Computed values

## In2GaAs3 in Cmc21, (100) surface, 12.3 Å film
r2SCAN+D3(BJ) results
specific surface energy: 0.65 J/m²

## tetragonal HfRuNiSi₂ in I4̄m2
GGA-PBEsol results
electronic DOS in a window of about ±0.2 eV centered on the Fermi energy: 0.454 states/eV per atom
shear modulus (VRH average): 95.17 GPa
modulus of elasticity (Hill average): 246.9 GPa
single-crystal elastic constant C11: 295.1 GPa
single-crystal elastic constant C12: 155.8 GPa
single-crystal elastic constant C13: 143.9 GPa

## monoclinic CaLa₂Se₄ in P2/m
optPBE-vdW results
computed largest energy gap near the Fermi level: 1.423 eV
computed electronic gap between occupied and empty levels: 1.423 eV

## hexagonal AuRhO₂(101̄0) surface in P6₃/mmc, 13.3 Å film
HSE results
computed bandgap energy: 1.00 eV

## tetragonal La₂Au₃Ga₅ in P4̄m2, neutral La-on-Ga antisite defect (site 1 of 4), 30-atom cell
WC results
electronic DOS in a window of about ±0.4 eV centered on the Fermi energy: 0.456 states/eV per atom

## K2LiScCl6 in I4/m, (100) surface, 3.4 Å film
GGA-PBEsol results
specific surface energy: 0.34 J/m²

## hexagonal MnAl₅ in P6̄2m, neutral vacant Al site (next to 10 Al and 2 Mn), 36-atom cell
BEEF-vdW results
remark: doubtful
total magnetic moment per cell: 2.931 μB

## VNICl₃, nanosheet
optPBE-vdW results
electron affinity χ: 5.63 eV

## tetragonal ScHfZnIn(110) surface in P4mm, 4.5 Å film
GGA-PBEsol results
work function φ: 3.69 eV

## monoclinic Al₃GaSn₄Te₄ in Pm
r2SCAN+D3(BJ) results
shear modulus (VRH average): 15.46 GPa
modulus of elasticity (Hill average): 38.95 GPa
maximum phonon frequency at Γ (simulation cell): 351.3 cm⁻¹
mixing enthalpy with respect to R3̄m GaSnTe and R3̄m AlSnTe: -1.346 meV atom⁻¹
VRH Poisson's ratio: 0.260

## linzhiite (FeSi₂), Pt on the Si site, 12.5% Pt
HSE results
remark: doubtful: the average over energy may be far from the value at the Fermi level itself, and can even change the other way
electronic DOS in a window of about ±0.4 eV centered on the Fermi energy: 0.195 states/eV per atom

## monoclinic MgZn₃S₄(010) surface in Cm, 5.8 Å film
HSE results
computed minimum direct band gap: 3.941 eV
experiment: Zn0.75Mg0.25S (alloy, P63mc): band gap 3.95 eV (film, 300 K, optical transmission)